{"compound": "tetragonal As2CuNiSr", "space_group": "I-4m2, No. 119", "method": "DFT-PBEsol", "formation energy [eV per atom]": -0.60}
{"compound": "rhombohedral Sb2SnTe4", "space_group": "R-3m, No. 166", "system": "nanosheet, 1-layer", "method": "r²SCAN+rVV10", "remark": "doubtful: it includes the strain energy of another functional's geometry", "formation energy [eV per atom]": -0.14}
{"compound": "AlN", "space_group": "F-43m", "method": "WC", "volume [Å³ per atom]": 10.6, "experimental value": "AlN (P63mc): volume 10.43 Å³/atom (diffraction)"}
{"compound": "tetragonal HfO8Si2Zr", "space_group": "P-4m2, No. 115", "method": "DFT-r2SCAN", "lattice constant a [Å]": 3.718, "lattice constant c [Å]": 9.801}
{"compound": "LiCu3Al4O8", "space_group": "C2", "method": "DFT-PBEsol", "lattice constant a [Å]": 7.447, "lattice constant b [Å]": 7.562, "lattice constant c [Å]": 6.394}
{"compound": "trigonal Na2OTe", "space_group": "P31m, No. 157", "system": "point defect N_{O} (next to 3 Na and 1 Te), N doping level: 11.1%", "method": "PBEsol0", "remark": "doubtful: the k-points may have missed a band edge, or a crossing of bands", "calculated widest gap near the Fermi level [eV]": 2.320, "calculated gap between filled and empty levels [eV]": 2.320}
{"compound": "Ti3VAl2C2", "space_group": "P3m1", "system": "Mn substituting for Ti (site 3 of 3), 1 in 12", "method": "DFT-r2SCAN", "lattice constant a [Å]": 3.002, "lattice constant c [Å]": 13.52, "mean distance from the doped site to its 3 nearest neighbours [Å]": 2.101, "change in volume per atom [%]": -0.740}
{"compound": "(11-20) rhombohedral Mg2S5Zn3 surface", "space_group": "R3m, No. 160", "system": "7.7 Å slab", "method": "DFT-r2SCAN", "electron affinity [eV]": 3.04}